Formula & Space group & Case & observed & Functional & Remark & Result \\
\hline
Mg$_2$CuInSe$_4$ & #82 & at 6 GPa & - & HSE06 & - & calculated minimum direct band gap 2.276 eV; orientationally averaged effective hole mass (harmonic average) 0.461 mₑ \\
MgLi$_2$GeS$_4$ & #121 & on the lattice of MgLi2SnS4 & - & HSE06 & - & calculated minimum direct band gap 3.650 eV \\
K$_2$Au$_2$HfTe$_4$ & #21 & - & - & PBEsol & - & calculated minimum direct band gap 0.800 eV \\
Ca$_2$GeSe$_4$ & #65 & on the lattice of Ca2SnSe4 & - & HSE06 & - & calculated minimum direct band gap 0.551 eV; median ħω of optical transitions 5.187 eV \\
ordered Mg$_{0.4}$Zn$_{0.6}$S$_{0.2}$Se$_{0.8}$ & #160 & +3% biaxial strain in the (10-10) plane & - & LAK & - & calculated minimum direct band gap 2.245 eV \\
tetragonal YNbO4 & I41/a & -2% biaxial strain in the (001) plane & unstrained YNbO4 (C2/c): band gap 4.1 eV (powder, absorption edge and luminescence excitation) & mBJ & - & calculated minimum direct band gap 4.877 eV \\
SnZnO$_2$ & #11 & at 5 GPa & - & rev-vdW-DF2 & doubtful & calculated minimum direct band gap 1.355 eV \\
In$_4$P$_3$Bi & #121 & - & - & r2SCAN & - & calculated minimum direct band gap 0.176 eV \\
chalcopyrite ZnSnAs2 & I-42d & - & band gap 0.7 eV (polycrystal, thermal gap from Arrhenius slope of high-temperature conductivity) & rSCAN & - & calculated minimum direct band gap 0.300 eV \\
NaCaHfNbO$_6$ & #216 & on the lattice of NaSrHfNbO6 & - & LDA & - & calculated minimum direct band gap 2.414 eV \\
PdSe$_5$SF$_2$ & #1 & - & - & evGW@r2SCAN & - & calculated minimum direct band gap 2.324 eV \\
AuInGeSe$_4$ & #82 & on the lattice of AgInGeSe4 & - & HSE06 & - & calculated minimum direct band gap 1.391 eV; orientationally averaged effective hole mass (harmonic average) 0.440 mₑ \\
monoclinic Cu$_2$SiS$_3$ & - & +3.6% shear strain between [100] and [010] & unstrained Cu2SiS3 (Cc): band gap 2.56 eV (powder) & HSE06 & - & calculated minimum direct band gap 2.504 eV; orientationally averaged effective hole mass (harmonic average) 0.765 mₑ; energy relative to the unstrained structure 2.762 meV per atom; τ 1.380 GPa \\
Na$_3$Ag$_3$As$_2$ & #166 & - & - & HSE06 & - & calculated minimum direct band gap 1.105 eV \\
GeAs4STe6 & P-3m1 & +0.5% biaxial strain in the (0001) plane & - & HSE06 & - & calculated minimum direct band gap 0.597 eV \\
La$_3$YLu$_2$O$_9$ & #156 & -3% biaxial strain in the (10-10) plane, other dimensions held & - & HSE06 & - & calculated minimum direct band gap 5.410 eV \\